compound  space group  case  theory  remark  result  experiment
monoclinic CaBe(PO₄)F  P2₁/c, No. 14  evaluated at temperature T = 300 K  r2SCAN  -  lattice thermal conductivity along the a axis within a single 100 nm grain 2.4 W/m-K; single-grain lattice thermal conductivity κl (b axis, 100 nm grain) 3.4 W/m-K; lattice thermal conductivity along the c axis within a single 100 nm grain 3.7 W/m-K  -
Rb2KInF6  P21/c  -  r2SCAN  without LO-TO splitting  highest phonon wavenumber at q = 0 (without LO–TO splitting) 493 1/cm  Rb2KInF6 (Fm-3m): highest zone-centre phonon 507 cm⁻¹ (Raman scattering)
monoclinic Mg₅ZnO₆  C2/m, No. 12  -  r2SCAN  without LO-TO splitting  highest phonon wavenumber at q = 0 (without LO–TO splitting) 575 1/cm  -
orthorhombic CsErSiS₄  P2₁2₁2₁, No. 19  evaluated at temperature T = 600 K  r2SCAN+rVV10  -  median vg of heat-carrying phonons along the direction of lowest κ 1.3 km s⁻¹; median τph (heat carriers, lowest-κ direction) 6.5 ps  -
sodalite-type Ca₄Al₆O₁₂Te  -  electron transport  HSE06 with spin–orbit coupling  -  thermoelectric power at 900 K and a carrier density of 1e+18 cm⁻³ -517 uV/K; thermoelectric power at 900 K and a carrier density of 1e+19 cm⁻³ -321 uV/K; thermoelectric power at 900 K and a carrier density of 1e+20 cm⁻³ -142 uV/K  -
double perovskite LiBa₂ReO₆  Fm3̄m, No. 225  evaluated at temperature T = 300 K  r2SCAN  -  median MFP of heat-carrying phonons 11 nm; median group velocity vg of the heat carriers 2.3 km s⁻¹; median τ of heat-carrying phonons 5.0 ps  -
trigonal titanium(II) bromide  P3̄m1, No. 164  evaluated at temperature T = 300 K  r2SCAN+U+rVV10  -  lattice contribution to the thermal conductivity parallel to a 7.6 W/m-K; phonon thermal conductivity along b 7.6 W/m-K; phonon thermal conductivity parallel to c 1.1 W/m-K  -
monoclinic gallium sesquitelluride  Cc, No. 9  electron transport  r2SCAN with spin–orbit coupling  The undoped crystal's own electrons and holes change the coefficient by 10 μV/K or more up to 10¹⁸ per cm³ at 900 K, and the second set's often at heavier doping and lower temperature too. Those values hang on the gap, and on giving electrons and holes the same relaxation time. r2SCAN usually makes a gap too narrow. HSE06 gives these bands a gap of 1.15 eV  peak relaxation-time-normalized power factor at 300 K with S at least 100 μV K⁻¹ in absolute value 9.9 ×10¹⁰ W/(m K² s)  -